Q: What does r²SCAN give for ThCoB4 (Cmmm, #65)?
A: The formation enthalpy is -0.50 eV atom⁻¹.

Task: estimate the r²SCAN result for GaAlAs2 (P-4m2, #115).
Answer: r2SCAN high-frequency relative permittivity 9.63

Q: What does GGA-PBEsol give for LiPdH (P4/mmm, #123)?
A: The average volume per atom is 9.7 Å^3/atom.

Task: estimate the r²SCAN result for Sc2RhIr (Fm-3m, #225).
Answer: phonon-limited resistivity at 300 K along the most conductive direction (r2SCAN) 4.48 uOhm cm, ρ_max/ρ_min over crystal directions in r2SCAN 1, ρ_ph(77 K) from Ziman's resistivity formula 0.62 uOhm cm, r2SCAN relative temperature coefficient of the electron-phonon resistivity, d(ln ρ)/dT, at 300 K 0.38 % per K, τ_Drude (300 K, r2SCAN) 76.5 fs and r2SCAN plasma frequency 3.78 eV

Q: What does r²SCAN give for SrScHO2 (P4/mmm, #123)?
A: The crystallographic density D_x is 4.23 g/cm^3.

Task: estimate the HSE result for BaCu4As2 (R-3m, #166).
Answer: calculated band gap 0.00 eV

Task: estimate the r²SCAN result for Ca5Si2N6 (C2/m, #12).
Answer: electronic contribution to the dielectric constant 4.78, frequency of the softest optical mode at the Brillouin-zone center -82 cm⁻¹ and wavenumber of the highest vibrational mode at the Brillouin zone center with TO–LO splitting 873 cm⁻¹

Task: estimate the r2SCAN+rVV10 result for Be2Os(CN)6 (P1, #1) (remark: without LO-TO splitting).
Answer: ω_max(Γ) 2239 cm⁻¹

Task: estimate the r²SCAN result for Ca3Y5P4 (R-3m, #166).
Answer: average volume per atom 29.6 Å^3/atom

Task: estimate the GGA-PBEsol result for Be2ZnP2 (P-3m1, #164).
Answer: ρ(300 K) 34.7 uOhm cm

Task: estimate the r2SCAN+rVV10 result for TiO(SO4) (Pnma, #62).
Answer: magnetic moment per atom 0.00 μ_B/atom

Q: What does HSE give for Na3LiW2O8 (P1, #1)?
A: The calculated band gap is 5.42 eV.

Task: estimate the r2SCAN+rVV10 with independent particles and HSE06's gap result for AgPO3 (P2_12_12_1, #19) (gap: HSE06, wavelength: 1550, thickness: 500).
Answer: difference in optical absorption threshold between polarizations 0.12 eV, α at λ = 1550 nm 0.00 per μm, IPA optical dielectric constant 3.09 and constringence 51.3

Q: What does r²SCAN give for CsLa(SO4)2 (P2_1/c, #14)?
A: The average volume per atom is 15.8 Å^3/atom.
As measured, it has a volume of 15.53 Å³/atom (diffraction).

Q: What does r²SCAN give for CaNiN (P4/mmm, #123)?
A: The formation enthalpy is -0.73 eV atom⁻¹.

Task: estimate the r²SCAN result for LuAlO3 (R3c).
Answer: calculated Kane energy at the minimum direct band gap 3.15 eV

Task: estimate the r2SCAN+rVV10 result for Sr3Cd6Sb4P2 (C2/m, #12).
Answer: electron density-of-states effective mass 0.48 m_0, electron effective mass in the lightest direction 0.11 m_0, electron effective mass in the heaviest direction 4.48 m_0, splitting between the lowest and next conduction bands at the conduction band minimum 0.73 eV, m*_DOS,h 0.69 m_0 and minimum eigenvalue of the hole effective-mass tensor 0.18 m_0

Q: What does r²SCAN give for RuIrP (F-43m, #216)?
A: The formation enthalpy is -0.43 eV atom⁻¹.

Task: estimate the perturbation theory (r2SCAN) result for GaPN2 (Pc, #7) (temperature: 300, bands: hse06, carriers: holes, doping: 19).
Answer: high-frequency dielectric constant used as input to AMSET 5.3

Q: What does r²SCAN give for orthorhombic PdGe?
A: The formation enthalpy is -0.42 eV atom⁻¹.

Task: estimate the r2SCAN+rVV10 result for Zr2CoIrBi2 (I-42d, #122).
Answer: electron density-of-states effective mass 2.24 m_0, electron effective mass in the lightest direction 1.02 m_0, electron effective mass in the heaviest direction 4.51 m_0, splitting between the lowest and next conduction bands at the conduction band minimum 0.13 eV, m*_DOS,h 0.58 m_0 and minimum eigenvalue of the hole effective-mass tensor 0.49 m_0

Q: What does r2SCAN+rVV10 give for InOI (Pmmn, #59)?
A: The frequency of the softest optical mode at the Brillouin-zone center is 35 cm⁻¹ and the wavenumber of the highest vibrational mode at the Brillouin zone center with TO–LO splitting is 601 cm⁻¹.

Task: estimate the a calculation of effective masses (r2SCAN on HSE06's structure, without spin-orbit coupling) result for MgB2C2 (Cmce).
Answer: minimum eigenvalue of the hole effective-mass tensor 0.38 m_0, largest principal effective mass of holes 12.85 m_0, energy separation between the highest and second-highest valence bands at the VBM k-point 0.03 eV, minimum energy separation to the next conduction band for states near the CBM 0.00 eV, minimum splitting between the top two valence bands near the VBM 0.00 eV and absolute CBM offset between spin channels 0.00 eV

Task: estimate the PBEsol, from the optical spectrum result for ScOsIr6 (Fm-3m) (wavelength: 633, thickness: 10).
Answer: Drude plasma frequency 6.60 eV

Q: What does r²SCAN give for ZnFeInO4 (R3m, #160)?
A: The crystallographic density D_x is 6.03 g/cm^3, the E_hull (compound itself excluded from the hull) is 10 meV per atom and the cohesive energy (E_coh) is 4.56 eV atom⁻¹.

Task: estimate the r2SCAN+U result for LiNi2FeO4 (I-4m2, #119).
Answer: crystallographic density D_x 5.69 g/cm^3 and E_hull (compound itself excluded from the hull) 29 meV per atom

Task: estimate the r²SCAN result for V2GaC MAX phase.
Answer: magnetic moment per atom 0.00 μ_B/atom

Task: estimate the r2SCAN+rVV10 result for LiCu5Be(BF4)F12 (P-1, #2).
Answer: shear modulus G 27 GPa and Young modulus 72 GPa

Q: What does r²SCAN give for LiMgH3 (Pna21)?
A: The formation enthalpy is -0.33 eV atom⁻¹.

Task: estimate the G0W0 with spin-orbit coupling result for La2O2Te (I4/mmm, #139).
Answer: calculated band gap 3.16 eV

Q: What does r²SCAN give for BiCuHgS3 (Pc, #7)?
A: The r2SCAN high-frequency relative permittivity is 12.22.

Q: What does LDA against the same structure give for Na3PO4 (Pmn2_1, #31) (compare: structure)?
A: The E − E_ref (LDA, ref: lower-energy structure in the trial report) is 11 meV per atom.